{"formula": "willemite-II silicon nitride", "case": "+1% uniaxial strain along [111]", "xc": "GFN1-xTB (tight binding)", "wavenumber of the lowest-lying optical phonon at the Brillouin zone centre (negative if imaginary) [cm^-1]": 234.5}
{"formula": "Ge2SiC", "sg": "No. 156", "case": "at 1.5 GPa", "xc": "rev-vdW-DF2", "V/N [A^3/atom]": 16.1}
{"formula": "Cd4S2SeTe", "sg": "P3m1", "xc": "r2SCAN", "remark": "without LO-TO splitting", "highest optical phonon frequency at Γ [cm^-1]": 287}
{"formula": "Fe4CoMn", "sg": "No. 6", "xc": "PET-OMat-S (machine-learned potential)", "K_0 [GPa]": 162}
{"formula": "Ge2SbBiTe5", "sg": "No. 156", "xc": "rev-vdW-DF2", "volumetric mass density [g/cm3]": 6.703, "average nearest-neighbor distance [Å]": 3.018, "unit-cell edge length a [Å]": 4.303, "c lattice constant [Å]": 17.21, "avg. NN distance at the Bi site (6 neighbors) [Å]": 3.166}
{"formula": "InGaAl4N6", "sg": "No. 8", "xc": "PBEsol", "formation energy from the elements [eV/atom]": -1.07}
{"formula": "ordered Sc0.6Al0.4N", "sg": "No. 166", "case": "-4.5% biaxial strain in the (0001) plane", "xc": "PBE", "lattice strain Δd/d_0 of the (0001) planes [%]": 1.602}
{"formula": "α-molybdenum disilicide", "xc": "optB86b-vdW", "electronic DOS in a window of about ±0.2 eV centered on the Fermi energy [states/eV per atom]": 0.086}
{"formula": "pyrochlore Pb2Ta2O7", "sg": "Fd-3m", "case": "at 3 GPa", "xc": "PBE", "unit-cell edge length a [Å]": 10.74, "volumetric mass density [g/cm3]": 9.515, "average nearest-neighbor distance [Å]": 2.094, "shortest center-to-vertex distance in the O coordination polyhedron [Å]": 2.008, "longest O bond length in the first coordination shell [Å]": 2.326, "change in cell volume [%]": -1.831}
{"formula": "NaSrNbBiO6", "sg": "No. 216", "xc": "r2SCAN", "formation energy from the elements [eV/atom]": -2.29}
{"formula": "NiRu", "sg": "No. 166", "case": "+2.4% biaxial strain in the (0001) plane", "xc": "PBEsol", "lattice strain Δd/d_0 of the (0001) planes [%]": -1.344}
{"formula": "orthorhombic tridymite (silica)", "sg": "No. 20", "case": "+0.5% uniaxial strain along [100]", "xc": "MACE-MPA-0 (machine-learned potential)", "V/N [A^3/atom]": 15.9, "measured": "unstrained SiO2 (C2221): volume 15.08 Å³/atom (diffraction)"}
{"formula": "ScTaInC", "sg": "P63mc", "case": "-0.8% biaxial strain in the (0001) plane", "xc": "PBE", "electronic DOS in a window of about ±0.2 eV centered on the Fermi energy [states/eV per atom]": 0.285}
{"formula": "SrCaO2", "sg": "Pnma", "xc": "PBEsol", "average electron effective mass [mₑ]": 0.40}
{"formula": "ReO3-type tungsten trioxide", "xc": "PET-OMat-S (machine-learned potential)", "remark": "doubtful", "relative total energy (P1 phase taken as zero) [meV atom⁻¹]": -49.98}
{"formula": "In4GaAlN6", "sg": "Cm", "xc": "PET-OMAD-S (machine-learned potential)", "K_0 [GPa]": 147}